Calculated properties

At the HSE06+D3(BJ) level, ZrTiSnS6 (P3m1) (uniaxial strain ∥ [11-20]: -2%) shows a wavenumber of the lowest-lying optical phonon at the Brillouin zone centre (negative if imaginary) of 29.75 cm⁻¹.
According to r2SCAN, Cs2BeO2 (I4/mmm) has a V/N of 24.4 Å3/atom.
At the PET-OMAD-S (machine-learned potential) level, Hf3InN (Pmmm) shows a formation energy per atom of -0.92 eV per atom.
According to HSE06, ScInS2 (P63/mmc) (biaxially strained by -1.5% in the (0001) plane) has a calculated smallest direct gap of 2.188 eV, an elastic strain energy of 3.566 meV per atom and an average in-plane normal stress (+ tensile, − compressive) of -1.728 GPa.
In experiments on CaTe (Fm-3m), the volume is 31.93 Å³/atom (diffraction). According to PBEsol, NaCl-type calcium telluride has a V/N of 31.2 Å3/atom.
Experimentally, RuSi (P213) has a band gap of 0.26 eV (electrical transport). At the TPSSh level, FeSi-type ruthenium monosilicide (P213) shows a calculated smallest direct gap of 0.766 eV.
At the rev-vdW-DF2 level, Ag2ZnGeTe4 (I-42m) shows a V/N of 31.8 Å3/atom.
At the r2SCAN level, Mg2CdHgZnS5 (Cm) shows a mean nearest-neighbour (NN) distance of mercury for a coordination number of 4 of 2.561 Å and a mean nearest-neighbour (NN) distance of cadmium for a coordination number of 4 of 2.537 Å.
At the r²SCAN+SOC level, MgLaCu2 (R-3m) shows a formation energy per atom of -0.15 eV per atom.
According to r²SCAN+rVV10, HfTiS2Se2 (C2/m) has a formation energy per atom of -1.58 eV per atom.
When AgCl (Fm-3m) is measured, the volume is 21.33 Å³/atom (diffraction). According to PBEsol+D3(BJ), silver chloride (P63/mmc) has a V/N of 19.0 Å3/atom.
According to LDA, GaBrI2 (P-1) has a V/N of 34.3 Å3/atom.